Relaxed structures from a DFT study of 2H-MoSe2 (P63/mmc) with Mn on 4.17% of the Mo sites (6.7×10²⁰ cm⁻³); bulk layered crystal, periodic array of neutral dopants, at the undoped r2SCAN+rVV10 lattice

They can include metastable forms, forms that only their symmetry keeps from distorting, and reference structures, such as a clean host or a free molecule. Many lattices were held, and may come from another functional.

A doped cell (1 Mn, 23 Mo and 48 Se atoms, net moment 1 μB), relaxed in r2SCAN+rVV10 on the undoped crystal's lattice:
72
Lattice="9.916 -5.725 0 0 -11.45 0 0 0 -13.0926" pbc="T T T"
Se 3.311 -13.36 -11.489
Se 6.607 -13.356 -11.48
Se 4.962 -10.5 -11.489
Se 8.265 -10.49 -11.489
Se 3.309 -7.631 -11.48
Se 6.605 -7.635 -11.489
Se 1.651 -4.765 -11.489
Se 4.954 -4.775 -11.489
Se 0 -1.913 -11.48
Se 8.304 -16.197 -11.42
Se 1.612 -10.472 -11.42
Se 0 -7.68 -11.42
Mo 4.953 -12.401 -9.819
Mo 8.237 -12.374 -9.819
Mn 0 -9.542 -9.819
Mo 3.344 -9.534 -9.819
Mo 6.611 -9.542 -9.819
Mo 4.963 -6.676 -9.819
Mo 8.25 -6.717 -9.819
Mo 1.679 -6.649 -9.819
Mo 0 -3.823 -9.819
Mo 3.305 -3.817 -9.819
Mo 6.572 -3.809 -9.819
Mo 1.666 -0.992 -9.819
Se 8.304 -16.197 -8.219
Se 3.311 -13.36 -8.15
Se 6.607 -13.356 -8.159
Se 1.612 -10.472 -8.219
Se 4.962 -10.5 -8.15
Se 8.265 -10.49 -8.15
Se 0 -7.68 -8.219
Se 3.309 -7.631 -8.159
Se 6.605 -7.635 -8.15
Se 1.651 -4.765 -8.15
Se 4.954 -4.775 -8.15
Se 0 -1.913 -8.159
Se 1.653 -12.403 -4.935
Se 4.958 -12.404 -4.933
Se 8.264 -12.405 -4.935
Se 0 -9.542 -4.933
Se 3.304 -9.542 -4.935
Se 6.611 -9.542 -4.933
Se 1.652 -6.68 -4.935
Se 4.958 -6.679 -4.933
Se 8.263 -6.678 -4.935
Se 0 -3.817 -4.933
Se 3.305 -3.817 -4.933
Se 6.612 -3.817 -4.935
Mo 6.612 -13.359 -3.273
Mo 1.652 -10.496 -3.273
Mo 4.957 -10.495 -3.273
Mo 8.263 -10.497 -3.273
Mo 0 -7.634 -3.273
Mo 3.304 -7.634 -3.273
Mo 6.612 -7.633 -3.273
Mo 1.653 -4.772 -3.273
Mo 4.959 -4.77 -3.273
Mo 8.264 -4.771 -3.273
Mo 0 -1.907 -3.273
Mo 3.304 -1.908 -3.273
Se 1.653 -12.403 -1.612
Se 4.958 -12.404 -1.614
Se 8.264 -12.405 -1.612
Se 0 -9.542 -1.613
Se 3.304 -9.542 -1.612
Se 6.611 -9.542 -1.613
Se 1.652 -6.68 -1.612
Se 4.958 -6.679 -1.614
Se 8.263 -6.678 -1.612
Se 0 -3.817 -1.614
Se 3.305 -3.817 -1.613
Se 6.612 -3.817 -1.612

A doped cell (1 Mn, 23 Mo and 48 Se atoms, net moment 1 μB), relaxed in r2SCAN+rVV10 on the undoped crystal's lattice:
72
Lattice="9.916 -5.725 0 0 -11.45 0 0 0 -13.0926" pbc="T T T"
Se 6.6 -13.349 -11.496
Se 4.99 -10.499 -11.487
Se 8.28 -10.501 -11.492
Se 3.315 -7.638 -11.477
Se 6.624 -7.626 -11.491
Se 1.656 -4.783 -11.491
Se 4.972 -4.779 -11.493
Se 0.012 -1.911 -11.477
Se 3.327 -1.93 -11.487
Se 8.341 -16.168 -11.405
Se 9.912 -13.447 -11.405
Se 1.68 -10.509 -11.448
Mo 6.571 -15.222 -9.821
Mo 4.967 -12.407 -9.821
Mo 8.207 -12.389 -9.82
Mn 0.117 -9.606 -9.821
Mo 3.357 -9.557 -9.821
Mo 6.64 -9.533 -9.821
Mo 1.666 -6.667 -9.821
Mo 4.978 -6.68 -9.821
Mo 8.262 -6.693 -9.821
Mo 0.013 -3.83 -9.82
Mo 3.315 -3.842 -9.821
Mo 1.694 -0.987 -9.821
Se 8.34 -16.169 -8.236
Se 9.911 -13.448 -8.236
Se 1.68 -10.509 -8.194
Se 4.99 -10.5 -8.155
Se 3.315 -7.638 -8.164
Se 6.624 -7.626 -8.151
Se 1.655 -4.783 -8.15
Se 0.011 -1.911 -8.165
Se 3.327 -1.93 -8.155
Se 6.6 -13.35 -8.146
Se 8.28 -10.5 -8.149
Se 4.972 -4.779 -8.149
Se 9.911 -15.264 -4.935
Se 4.951 -12.4 -4.934
Se 8.258 -12.402 -4.936
Se 3.299 -9.538 -4.936
Se 6.606 -9.538 -4.935
Se 9.91 -9.538 -4.934
Se 1.644 -6.676 -4.937
Se 4.951 -6.676 -4.935
Se 8.257 -6.673 -4.937
Se 3.299 -3.814 -4.935
Se 6.606 -3.813 -4.936
Se 1.647 -0.95 -4.936
Mo 8.259 -16.216 -3.275
Mo 6.605 -13.355 -3.275
Mo 9.91 -13.356 -3.275
Mo 1.647 -10.492 -3.275
Mo 4.952 -10.491 -3.275
Mo 8.258 -10.493 -3.274
Mo 3.297 -7.63 -3.275
Mo 6.606 -7.629 -3.275
Mo 9.909 -7.628 -3.275
Mo 1.646 -4.769 -3.275
Mo 4.953 -4.767 -3.275
Mo 3.298 -1.905 -3.275
Se 9.911 -15.264 -1.615
Se 4.951 -12.4 -1.615
Se 8.258 -12.402 -1.613
Se 3.299 -9.538 -1.614
Se 6.605 -9.537 -1.615
Se 9.91 -9.537 -1.615
Se 1.645 -6.677 -1.613
Se 4.951 -6.676 -1.615
Se 8.257 -6.673 -1.613
Se 3.299 -3.814 -1.615
Se 6.606 -3.813 -1.614
Se 1.647 -0.95 -1.614
